hybrid DFT (HSE06) gives α-Ca2SiO4 (space group P-3m1, #164) a calculated min. direct gap of 5.59 eV.
DFT (r2SCAN) predicts that the (10-12) surface of Hf2ZrB6 (space group P6/mmm) has a surface energy σ of 3.41 J/m2.
r2SCAN+U predicts that cubic BiCu7O12 (space group Im-3, #204) has a net spin moment of 0.00 μB/atom.
DFT (r2SCAN) predicts that tetragonal Pr2Mn3CoSi4 (space group P-4m2, #115) (remark: 4f moments left out) has a net spin moment of 0.43 μB/atom.
DFT (r2SCAN) predicts that the (023) face of orthorhombic YSc2O4 (space group Cmcm, #63) has a surface energy σ of 1.26 J/m2.
DFT (r2SCAN) predicts that the (110) surface of Mn5Co6Al (space group Cmmm) has a surface energy σ of 2.40 J/m2.
DFT (r2SCAN) predicts that the (010) face of monoclinic Lu2Co3Si5 (space group C2/c, #15) has an E_vac − EF of 4.04 eV.
DFT (r2SCAN) gives orthorhombic CaCd3O4 (space group Cmmm, #65) a density of 6.95 g/cm³, a formation energy with respect to competing phases of 3 meV/atom and an atomization energy per atom of 3.84 eV per atom.
DFT (r2SCAN) predicts that orthorhombic W2B3 (space group Imm2, #44) has an atomic volume of 9.7 Å³ per atom.
r2SCAN+DMFT at 600 K with a fixed double counting predicts that tetragonal Fe5Al4 (space group I4/mmm, #139) has a minimum of the magnetic-ion character at the VBM and at the CBM (DMFT, 0 if gapless or if the gap is set by a wide band) of 0.00 %.
DFT (r2SCAN) predicts that the (110) face of triclinic Na2HfSi2O7 (space group P-1, #2) has a surface energy σ of 1.09 J/m2.
r2SCAN+rVV10 predicts that the (10-3) face of monoclinic As16S17 (space group P2, #3) has a surface energy σ of 0.17 J/m2.
r2SCAN+rVV10 predicts that orthorhombic BaBr2 (space group Pnma) has a net spin moment of 0.00 μB/atom.
DFT (r2SCAN) gives the (101) face of tetragonal LaAu3In4 (space group P4/mmm, #123) an E_vac − EF of 3.69 eV.
r2SCANh predicts that triclinic Y4NiMn3O12 (space group P-1, #2) has an atomic volume of 11.0 Å³ per atom.
r2SCAN+rVV10 gives the (230) surface of Mg4TeSe3 (space group Pmn21) a surface energy σ of 0.55 J/m2.
DFT (r2SCAN) gives the (112) face of tetragonal Ca5Si3F (space group I4/mcm, #140) an E_vac − EF of 2.44 eV.
r2SCAN+U gives Na2NiO2 (space group Cmc21) an atomic volume of 11.6 Å³ per atom. In experiments on Na2NiO2 (Cmc21), the volume is 11.84 Å³/atom (diffraction).
DFT (r2SCAN) predicts that orthorhombic TiAsTe (space group Immm, #71) has a calculated band gap of 0.00 eV.
hybrid DFT (HSE06) gives monoclinic AlV3O9 (space group C2/c, #15) a calculated min. direct gap of 4.04 eV, a density of 2.82 g/cm³ and a formation energy with respect to competing phases of -11 meV/atom.
DFT (r2SCAN) gives the (0001) face of hexagonal YCo3GeB (space group P6/mmm, #191) an E_vac − EF of 4.01 eV.
DFT (r2SCAN) gives the (215) face of tetragonal V5Mn4Os (space group P4/mmm, #123) a surface energy σ of 2.61 J/m2.
DFT (r2SCAN) gives BaP8 (space group P-1) a density of 3.15 g/cm³, a formation energy with respect to competing phases of 3 meV/atom and an atomization energy per atom of 3.64 eV per atom.
DFT (r2SCAN) predicts that SrPdSn (space group Pnma) (no spin) has an atomic volume of 24.8 Å³ per atom.
DFT (r2SCAN) gives trigonal CdZn4S5 (space group P3m1, #156) a rigidity modulus of 30 GPa and an E-modulus of 78 GPa.
r2SCAN+rVV10 gives 27R-SiC a rigidity modulus of 202 GPa and an E-modulus of 469 GPa. Experiment gives SiC (phase not stated) a shear modulus of 170 GPa (polycrystal, 298 K) and a Young's modulus of 400 GPa (whisker).
r2SCAN+rVV10 gives monoclinic SrIn2I8 (space group C2/m, #12) a ΔEf of -0.94 eV per atom.
DFT (r2SCAN) predicts that the (20-1) face of monoclinic Sr4Nb5O15 (space group C2/m, #12) has a surface energy σ of 1.32 J/m2.
HSE06+D3 gives orthorhombic Li2B2Se5 (space group Cmcm, #63) a calculated min. direct gap of 2.83 eV, a density of 3.73 g/cm³ and a formation energy with respect to competing phases of 90 meV/atom.
DFT (r2SCAN) predicts that the (001) surface of CuZn2AlS4 (space group I-42m) has a surface energy σ of 0.77 J/m2.
PBEsol+DMFT at 600 K with a fixed double counting, paramagnetic predicts that orthorhombic LuNiGa (space group Pnma, #62) has a band gap of the paramagnetic state from DMFT of 0.0 eV, a m*/m_band (DMFT) of 1.09, a DMFT electronic specific heat coefficient per formula unit of 4.4 mJ/(mol K²), a maximum root-mean-square z component of the instantaneous local moment in DMFT of 1.01 μB and a largest long-lived local moment along one axis in paramagnetic DMFT of 0.04 μB.
DFT (r2SCAN) predicts that monoclinic Li2Cd2O3 (space group C2/m, #12) has a density of 5.77 g/cm³, a formation energy with respect to competing phases of 55 meV/atom and an atomization energy per atom of 3.49 eV per atom.